First-principles data

crystal  space group  system  method  remark  result  experimental value
rhombohedral La2FeAlO6  No. 148  neutral aluminum-on-iron antisite, 40-atom cell, from the pure elements  r2SCAN  not the ground state  energy of formation -4.26 eV  -
orthorhombic Au13Cu3  No. 38  neutral gold monovacancy (site 6 of 7), 32-atom cell  PBEsol  -  average DOS within approximately ±0.4 eV of the Fermi level 0.288 states/eV per atom  -
LaZrCu  Cmcm  (001) surface, 4.9 Å film  r2SCAN+D3(BJ)  -  workfunction 3.04 eV  -
monoclinic CrAs2(100) surface  No. 12  15.3 Å film  r2SCAN  doubtful  workfunction 4.68 eV  -
orthorhombic CoRuNi2Si2  No. 31  -  r2SCAN  -  bulk modulus B0 213 GPa  -
tetragonal Ir3Ni(110) surface  No. 123  7.6 Å film  HSE06  -  calculated bandgap energy 0.00 eV  -
Hf2Si  -  (10-10) film, about 12 Å thick  HSE12s  -  average DOS within approximately ±0.2 eV of the Fermi level 0.519 states/eV per atom  -
orthorhombic InS  No. 58  tellurium-on-indium substitution, 1 in 16  r2SCAN  -  lattice parameter a 4.614 Å; cell length b 10.72 Å; unit cell dimension c 4.057 Å; average bond length at the dopant site (4 nearest neighbors) 2.830 Å; atomic volume change ΔΩ/Ω0 0.992 %  -
Y4RuPt3  P4/mmm  neutral Pt vacancy (site 2 of 2), 32-atom cell  r2SCAN+SOC  -  average DOS within approximately ±0.4 eV of the Fermi level 0.470 states/eV per atom  -
B4 MgSe  -  sulfur-on-selenium substitution, 1 in 18  MACE-MPA-0 (machine-learned potential)  -  ΔE_sub -0.25 eV  -
tetragonal Ta6VMo5C2N6  No. 99  middle pair  HISS  -  average DOS within approximately ±0.4 eV of the Fermi level 0.342 states/eV per atom  -
trigonal Mo2V2STe7  No. 156  iron-on-vanadium substitution (6-fold site), 1 in 6  r2SCAN+rVV10  -  average DOS within approximately ±0.4 eV of the Fermi level 0.401 states/eV per atom; spin polarization ratio near the Fermi energy 24.66 %; total spin moment ms of the cell 8.626 Bohr magnetons; largest atomic spin magnetic moment 2.710 Bohr magnetons  -
tetragonal Mg4GaSn5(101) surface  No. 123  9.9 Å film  r2SCAN  -  calculated bandgap energy 0.00 eV  -
trigonal Hf3TaS7Se  No. 156  neutral hafnium monovacancy (site 3 of 3), 36-atom cell  r2SCAN+D3(BJ)  -  mean radial shift ⟨Δr⟩ of the defect's first neighbours (negative if inward) 0.377 Å; max. displacement of host atoms 0.834 Å  -
trigonal Ag2HfCl6  No. 162  ultrathin sheet, 1 layer  LDA  -  ionization energy 7.07 eV  -
hexagonal BaPtBi  No. 187  cesium-on-barium substitution, 1 in 8  r2SCAN+SOC  doubtful: it includes the strain energy of another functional's geometry  ΔE_sub 2.14 eV  -
cubic MnAl12  No. 204  -  OFR2  -  average DOS within approximately ±0.4 eV of the Fermi level 0.299 states/eV per atom  -
monoclinic Fe4NiGa2  No. 12  -  PBEsol  -  mean atomic volume 11.4 Å³/atom  -
orthorhombic Ca2GeS4  No. 40  aluminum-on-germanium substitution, 1 in 4  PET-OMat-S+D3(BJ) (machine-learned potential)  -  ΔE_sub -0.62 eV  -
Mg2Zn5O7  Imm2  neutral Zn vacancy (site 3 of 3), 28-atom cell  PBEsol  doubtful: the moment doesn't fit the electron count, so bands are partly filled on this k-mesh  total spin moment ms of the cell 1.867 Bohr magnetons; largest atomic spin magnetic moment 0.300 Bohr magnetons  -
hexagonal La2IrGe3  No. 191  copper-on-iridium substitution, 1 in 4  PBEsol  -  ΔE_sub 0.53 eV  -
orthorhombic CaTi2In3Ga  No. 42  -  SCAN+rVV10  -  average DOS within approximately ±0.4 eV of the Fermi level 0.743 states/eV per atom; mixing enthalpy with respect to I4/mmm CaTi2Ga4 and I4/mmm CaTi2In4 19.77 meV/atom  -
monoclinic SnZnGe2O6(010) surface  No. 15  10.2 Å film  HISS  -  calculated bandgap energy 3.63 eV  -
α-Si3N4  -  niobium-on-silicon substitution (site 2 of 2), 1 in 24  HISS  doubtful: the cell isn't fully relaxed  calculated largest eigenvalue gap in the neighborhood of the Fermi level 2.519 eV; calculated energy of the lowest unoccupied state relative to the highest occupied state 2.519 eV; total spin moment ms of the cell 1 Bohr magnetons; largest atomic spin magnetic moment 0.499 Bohr magnetons  undoped Si3N4 (P31c): optical gap 5.6 eV (powder, diffuse reflectance edge)